Meep, on r2SCAN run on trigonal ScCu6Si2 (space group P-3m1, trigonal) finished: wire grid polarizer contrast ratio at 193 nm = 18.5 dB, optical transmission through the wire-grid polarizer (WGP) at 193 nm = 28 %
r2SCAN, of the electrons alone, at long wavelengths run on perovskite YScO3 finished: n = 2.085, n_max − n_min = 0.053
HSE06 hybrid DFT run on orthorhombic BaCdOS (space group Cmcm, orthorhombic) finished: cell volume per atom = 22 Å³ per atom
r2SCAN meta-GGA run on rhombohedral DyGa3 (space group R-3m, rhombohedral) finished: cell volume per atom = 19 Å³ per atom; vs lab value: DyGa3 (Pm-3m): volume = 19.48 Å³/atom (diffraction)
r2SCAN meta-GGA run on cubic Rh (space group Fm-3m, cubic) finished: cell volume per atom = 14 Å³ per atom; vs lab value: volume = 13.75 Å³/atom (diffraction)
r2SCAN meta-GGA run on CaAuAs (space group P63/mmc) finished: 1/α at 30.4 nm (TDDFT) = 16.2 nm, 1/α at 58.4 nm (TDDFT) = 20.1 nm, TDDFT reflectance at 30.4 nm = 1.11 %, TDDFT reflectance at 58.4 nm = 2.5 %
Ziman's formula (on r2SCAN's electron-phonon coupling, with PBEsol's spin-orbit correction) run on hexagonal ordered Hf0.25Zr0.75N (space group P-6m2, hexagonal), spin-orbit: if heavy finished: phonon-limited TCR at 300 K = 0.445 % per K
GGA-PBEsol run on orthorhombic Co2Ge (space group Pnma, orthorhombic) finished: cell volume per atom = 11 Å³ per atom
r2SCAN meta-GGA run on rhombohedral Ag6CrCl12 (space group R-3, rhombohedral) finished: ΔH_f = -0.8 eV atom⁻¹
r2SCAN+U, at 300 K with vibrations run on rhombohedral NiSnF6 (space group R-3, rhombohedral) finished: r2SCAN+U volume at 300 K including vibrational effects = 13.28 Å³ per atom; vs lab value: volume = 13.18 Å³/atom (diffraction)
r2SCAN+rVV10 run on (010)-oriented triclinic Al(SO4)F surface (space group P-1, triclinic) finished: γ_surf = 0.8 J m-2
Eliashberg theory (on r2SCAN's linear response, with PBEsol's spin-orbit correction) run on Sr3Ag6Sn5 (space group Immm), spin-orbit: if heavy finished: T_c from the isotropic Eliashberg equations using r2SCAN with any SOC correction applied = 1.0 K, anisotropic Eliashberg T_c (r2SCAN, with any spin-orbit correction) = 1.1 K, r2SCAN e-ph coupling parameter λ (incl. SOC correction, if any) = 0.56, logarithmic average phonon frequency ω_log in r2SCAN, including any spin-orbit correction = 8.1 meV, γ (r2SCAN, with SOC correction if any) = 22.37 mJ/(mol K²), r2SCAN London penetration depth λ_L in the clean limit, including any SOC correction = 67 nm
r2SCAN meta-GGA run on (001)-oriented monoclinic Ta4C3 surface (space group C2/m, monoclinic) finished: vacuum work function = 3.7 eV
r2SCAN meta-GGA run on hexagonal Ti4SiN3 (space group P63/mmc, hexagonal) finished: minimum over directions of the r2SCAN phonon-limited resistivity ρ at 300 K = 35.73 μΩ·cm
r2SCAN+rVV10 run on ZnBeO2 (space group I-42d) finished: magnetic moment = 0.0 μ_B/atom
r2SCAN meta-GGA run on orthorhombic Mg7SiN6 (space group Ibam, orthorhombic) finished: r2SCAN-BTE phonon thermal conductivity at 300 K, maximised over all directions = 8.91 W/(m K)
an independent-particle absorption spectrum (r2SCAN+U, shifted to HSE06's gap) run on K3V3O8 (space group P-3m1), gap: HSE06, wavelength: 589, thickness: 500 finished: calculated offset of the absorption edge above E_g = 0.09 eV, index of refraction at 589 nm = 2.03, birefringence Δn at 589 nm = 0.008
r2SCAN+rVV10 run on triclinic CaGe2O5 finished: bulk modulus B_0 = 143 GPa
r2SCAN meta-GGA run on orthorhombic NaAl5Ti2O12 (space group Pbam, orthorhombic) finished: κ_ph,a (300 K, r2SCAN BTE) = 4.78 W/(m K), b-axis lattice thermal conductivity at 300 K from the Boltzmann transport equation with r2SCAN = 4.05 W/(m K), c-axis lattice thermal conductivity at 300 K from the Boltzmann transport equation with r2SCAN = 16.87 W/(m K), phonon mean free path at 50% cumulative lattice thermal conductivity at 300 K (BTE, r2SCAN) = 11.1 nm, mean κ_lat at 300 K with no phonon–isotope scattering (r2SCAN phonon BTE) = 8.64 W/(m K), relative weight of four-phonon processes in the scattering of heat-conducting phonons at 300 K (r2SCAN Boltzmann transport) = 8.8 %
r2SCAN meta-GGA run on Cu2Sb-type MnAlGe (space group P4/nmm, tetragonal) finished: G = 72 GPa, Young's modulus of elasticity = 177 GPa
ensemble Monte Carlo (on r2SCAN's valleys corrected by HSE06) run on tetragonal LiHg2GaS4 (space group I-42m, tetragonal) finished: maximum of the electron velocity–field curve = 1.69 10⁷ cm/s, mean electron velocity over the first 50 nm of travel (E = 100 kV/cm) = 1.92 10⁷ cm/s, electron v_d (100 kV/cm) = 1.60 10⁷ cm/s
r2SCAN+rVV10 run on stannite-type Cu2CdSiTe4 finished: κ_ph,a (300 K, r2SCAN BTE) = 5.44 W/(m K), b-axis lattice thermal conductivity at 300 K from the Boltzmann transport equation with r2SCAN = 5.44 W/(m K), c-axis lattice thermal conductivity at 300 K from the Boltzmann transport equation with r2SCAN = 4.27 W/(m K), phonon mean free path at 50% cumulative lattice thermal conductivity at 300 K (BTE, r2SCAN) = 124.1 nm, mean κ_lat at 300 K with no phonon–isotope scattering (r2SCAN phonon BTE) = 5.13 W/(m K), relative weight of four-phonon processes in the scattering of heat-conducting phonons at 300 K (r2SCAN Boltzmann transport) = 17.5 %
a thermal average over PBEsol's bands (fitted to HSE06's, with spin-orbit coupling) run on cubic Cd4OS3 (space group P-43m, cubic) finished: hole conductivity effective mass (HSE06 bands) = 1.229 m_0
Boltzmann equation in PET-MAD, on a structure that the potential relaxed and DFT didn't run on rhombohedral NaSbTe2 (space group R-3m, rhombohedral), temperature: 300 finished: phonon ⟨Γ/ω⟩ at 300 K (MLIP, BTE) = 9.80 %
r2SCAN meta-GGA run on trigonal Nb3Fe8Al (space group P3m1, trigonal) finished: G = 87 GPa, Young's modulus of elasticity = 220 GPa
r2SCAN+rVV10 run on tetragonal Pr5Pd2Bi (space group I4/mcm, tetragonal) finished: G = 16 GPa, Young's modulus of elasticity = 45 GPa
r2SCAN meta-GGA run on (30-31)-oriented hexagonal YRh5 surface (space group P6/mmm, hexagonal) finished: γ_surf = 1.9 J m-2
r2SCAN meta-GGA run on monoclinic As4Se5 (space group P21, monoclinic) finished: high-frequency dielectric constant ε_∞ (r2SCAN) = 7.50
r2SCAN+U run on orthorhombic LiMnVO4 (space group Cmcm, orthorhombic) finished: G = 48 GPa, Young's modulus of elasticity = 125 GPa
linear response in r2SCAN run on orthorhombic LaPd (space group Cmcm, orthorhombic) finished: r2SCAN e-ph coupling parameter λ (incl. SOC correction, if any) = 0.45
r2SCAN+U run on triclinic CaV3O8 (space group P-1, triclinic) finished: calculated E_g = 1.0 eV
r2SCAN meta-GGA run on (0001)-oriented rhombohedral TiNb2C2 surface (space group R-3m, rhombohedral) finished: γ_surf = 2.7 J m-2